DFT (PBE) gives Sn4SeTe3 (R-3m) a ΔHf of -0.3 eV atom⁻¹.
PET-OMat-S (machine-learned potential) gives Fe2Pt3Ni3 (P-4m2) a shear modulus (VRH average) of 88.45 GPa, a modulus of elasticity (Hill average) of 196.8 GPa, a C11 of 160.5 GPa, a C12 of 54.80 GPa, a C13 of 41.04 GPa and a C33 of 167.5 GPa.
MEAM (force field) predicts that MnFeCoNi (Pmm2) has a bulk modulus B of 187 GPa.
rev-vdW-DF2 gives AlB3N4 (Pmm2) (at 0.5 GPa) a mean atomic volume of 10 Å³ per atom.
PET-OMat-S (machine-learned potential) predicts that Co2NiCu2 (P3m1) (+1.5% strain along the [0001] axis, no transverse cell relaxation) has an energy relative to the unstrained structure of 2.283 meV per atom and an axial stress under uniaxial loading (tensile positive) of 4.284 GPa.
DFT (PBEsol) predicts that alpha-aluminum fluoride (R-3c) has a mean atomic volume of 11 Å³ per atom. Experimentally, it has a volume of 10.92 Å³/atom (diffraction).
MACE-MPA-0 (machine-learned potential) predicts that ZrTiNbN3 (Imm2) ((001) plane strained biaxially by +0.8%) has a mean atomic volume of 11 Å³ per atom.
DFT (PBEsol) gives SrTaSbO6 (F-43m) a mean atomic volume of 14 Å³ per atom.
rigid-ion Morse (force field) gives monoclinic zirconia (P21/c) ((010) plane strained biaxially by -1.5%) a mean atomic volume of 12 Å³ per atom. As measured, unstrained ZrO2 (P21/c) has a volume of 11.73 Å³/atom (298 K, diffraction).
DFT (LDA) predicts that La3Si2 (P4/mbm) (-2.4% biaxial strain in the (001) plane, other dimensions held) has a near-Fermi-level density of states (DOS, window half-width ≈ 0.2 eV) of 1.083 states/eV per atom, an energy relative to the unstrained structure of 15.90 meV per atom and a mean biaxial stress (tension positive) of -4.233 GPa.
DFT (PBE) gives Ga2SbAs (R3m) (remark: doubtful) a near-Fermi-level density of states (DOS, window half-width ≈ 0.2 eV) of 0.031 states/eV per atom.
DFT (PBEsol) gives NaLaZr2O6 (P4/mmm) a calculated band gap of 3.0 eV.
PET-MAD-S 1.6 (machine-learned potential) gives tantalum pentoxide (Ta2O5) (Pmmn) ((001) plane strained biaxially by +0.75%) a mean atomic volume of 14 Å³ per atom. Experimentally, unstrained Ta2O5 (Pmmm) has a volume of 12.73 Å³/atom (diffraction).
PBE+D3 predicts that copper aluminum oxide (CuAlO2) (P3m1) (remark: doubtful) has a near-Fermi-level density of states (DOS, window half-width ≈ 0.2 eV) of 0.242 states/eV per atom.
DFT (r2SCAN) gives zirconium germanate (ZrGeO4) (P4/mmm) a lowest zone-center optical phonon frequency (negative if imaginary) of -540.3 cm⁻¹.
PBE+D3(BJ) predicts that LiBaP (P-62m) has an effective mass of electrons of 0.34 m_e.
DFT (PBEsol) gives CaVCl5 (C2/c) an average distance from the V site to its 6 nearest neighbors of 2.346 Å.
PET-OMAD-S (machine-learned potential) predicts that MgPbO2 (Amm2) ((010) plane strained biaxially by -1.5%) has a mean atomic volume of 14 Å³ per atom.
DFT (PBE) gives In2GaN3 (Pm) (remark: doubtful: it includes the strain energy of another functional's geometry) a ΔHf of 0.0 eV atom⁻¹.
DFT (PBEsol) predicts that HfZr3O8 (P-4m2) (-3% uniaxial strain parallel to [110]) has an energy relative to the unstrained structure of 13.99 meV per atom and an axial stress under uniaxial loading (tensile positive) of -13.31 GPa.
HSE06@PBE predicts that AlAsO4 (P3121) (on the lattice of AlPO4) has a calculated band gap of 5.9 eV.
PET-OMAD-S (machine-learned potential) predicts that TiMoN2 (P-6m2) (remark: without LO-TO splitting) has a highest phonon wavenumber at q = 0 (without LO–TO splitting) of 605 cm⁻¹.
DFT (PBE) gives WReO6 (P4/mmm) (-3.6% biaxial strain in the (001) plane) a mean atomic volume of 13 Å³ per atom.
DFT (PBE) gives WMoCSi (P3m1) ((0001) plane strained biaxially by +1%) a calculated band gap of 0.0 eV.
DFT (LDA) predicts that RuPd (P4/mmm) (remark: doubtful: it includes the strain energy of another functional's geometry) has a ΔHf of 0.3 eV atom⁻¹.
DFT (LDA) predicts that defect chalcopyrite mercury gallium selenide (I-4) ((001) plane strained biaxially by -1%) has a calculated band gap of 0.8 eV. Experimentally, unstrained HgGa2Se4 (defect chalcopyrite, I-4) has a band gap of 1.95 eV (298 K).
BKS (force field) gives SiO2 (C2) (-3% uniaxial strain along [010]) a mean atomic volume of 17 Å³ per atom. In experiments on unstrained SiO2 (P3221), the volume is 12.55 Å³/atom (diffraction).
DFT (PBEsol) gives a 2D form of gallium selenide (GaSe) (uniaxially strained by +1.6% along a shortest lattice vector, transverse dimensions unchanged) a calculated direct gap Eg,dir of 2.023 eV.
SCAN predicts that CsFe2SiAs (I4mm) (↑↓↑↓ spin stacking of (001) planes) has a magnetization M of 0.0 μ_B/atom.
rev-vdW-DF2 gives Sc2GeSb2Se7 (P-3m1) (-1.5% biaxial strain in the (0001) plane) an energy relative to the unstrained structure of 3.698 meV per atom and a mean biaxial stress (tension positive) of -1.556 GPa.
DFT (r2SCAN) predicts that LaTaSe4 (Cmc21) has a d_max from Ta to its first coordination shell of 2.827 Å.
GFN1-xTB (tight binding) gives SnSi5C6 (P3m1) a mh* (harmonic average over directions) of 1.192 m_e.